Calculated properties

anatase-type O₂Zr
functional: r²SCAN
calculated smallest direct gap: 4.650 eV
expt.: O2Zr (monoclinic, P21/c): smallest direct gap = 5.3 eV (electron energy loss spectroscopy)

La₃O₇Ta (Cmmm), +1% biaxial strain in the (001) plane
functional: HSE06@PBE
calculated smallest direct gap: 5.504 eV
expt.: unstrained La3O7Ta (orthorhombic weberite, Cmcm): band gap = 4.6 eV

GeTe, sheet
functional: PW91+SOC
calculated smallest direct gap: 0.899 eV

MgO₄Sn₃ (Cm)
functional: r2SCAN+rVV10
calculated smallest direct gap: 1.624 eV

SrCaPbTiO6 (I-4)
functional: HSE
calculated smallest direct gap: 3.214 eV

In7P5As2 (C2), C2 order with 52% unlike pairs
functional: HSEsol
calculated smallest direct gap: 0.963 eV

ordered WS₁.₇₅Se₀.₂₅ (P3m1)
functional: HSE06@PBE
calculated smallest direct gap: 1.837 eV

tetragonal O₃PbTi (P4mm), +2.4% biaxial strain in the (001) plane, other dimensions held
functional: GW (G0W0 from PBE)
calculated smallest direct gap: 3.857 eV

ordered CaZr₀.₅Ti₀.₅O₃ (I4/m), on the lattice of Sr2ZrTiO6
functional: r²SCAN
calculated smallest direct gap: 3.240 eV

antifluorite K₂Se
functional: GW (G0W0 from PBEsol)
calculated smallest direct gap: 3.679 eV

tetragonal BaO₂ (I4/mmm), +5.4% shear strain between [001] and [100]
functional: LDA (VWN)
calculated smallest direct gap: 2.127 eV

BiInSTe₂, 2D sheet
functional: DFT-LDA
calculated smallest direct gap: 0.889 eV

AlBaHSi (P3m1)
functional: GW (G0W0 from LDA)
calculated smallest direct gap: 1.395 eV

In2PAs (Cm)
functional: r²SCAN
calculated smallest direct gap: 0.513 eV

In6P5As (P-4m2)
functional: HSE06@PBE
calculated smallest direct gap: 1.137 eV

Cd₂PbSSe₂ (P3̄m1)
functional: HSEsol
calculated smallest direct gap: 1.479 eV

ordered Mg₀.₅Zn₀.₅Se (P3m1), +2.25% uniaxial strain along [11-20], other dimensions held
functional: HSE06@PBE
calculated smallest direct gap: 2.354 eV

β-GaLiO₂
functional: HSE06@PBE
calculated smallest direct gap: 5.031 eV
expt.: band gap = 5.2 eV

Cu₂GaO₄Sc (P3̄m1)
functional: RPBE
calculated smallest direct gap: 1.414 eV

AgCl₆Cs₂In double perovskite (Fm3̄m), +1% uniaxial strain along [111]
functional: GGA-PBEsol
calculated smallest direct gap: 0.792 eV

S₆Ti₂Zr (P3̄m1)
functional: r²SCAN
calculated smallest direct gap: 0.591 eV

HfPtS4 (P2/m), -1.5% biaxial strain in the (100) plane
functional: HSE06@PBE
calculated smallest direct gap: 1.761 eV

Cu4SiCO6 (C2)
functional: HSE03
calculated smallest direct gap: 2.816 eV

Bi₂Sb₂SnTe₇ (P3̄m1)
functional: HSE06@PBE
remark: doubtful: the step to a band edge, which was taken from another method's bands, may not hold here
calculated smallest direct gap: 0.288 eV

rutile HfO2 (P42/mnm)
functional: GGA-PBE
calculated smallest direct gap: 3.854 eV
expt.: HfO2 (phase not stated): smallest direct gap = 5.9 eV

ordered Sn₀.₁Si₀.₄Ge₀.₅ (Cm)
functional: HSE06@PBE
calculated smallest direct gap: 1.163 eV

AlN (F-43m), +0.75% biaxial strain in the (111) plane
functional: GGA-PBEsol
calculated smallest direct gap: 3.909 eV
expt.: AlN (F-43m): smallest direct gap = 5.93 eV (film, spectroscopic ellipsometry)

Br₂Te (P4₂/mnm), on the lattice of TeI2
functional: DFT-LDA
calculated smallest direct gap: 0.281 eV

In₅N₆Sc (P31m)
functional: GGA-PBEsol
calculated smallest direct gap: 0.668 eV

HfTi3O8 (C2/m)
functional: MS2
calculated smallest direct gap: 2.320 eV

Ga3NO3 (P63/m), -1.2% biaxial strain in the (10-10) plane
functional: GGA-PBEsol
remark: doubtful: the gap is so narrow that the bands may be crossed or inverted
calculated smallest direct gap: 0.067 eV

CsLi3S2 (P-3m1), -2% biaxial strain in the (0001) plane
functional: GW (G0W0 from LDA)
calculated smallest direct gap: 4.651 eV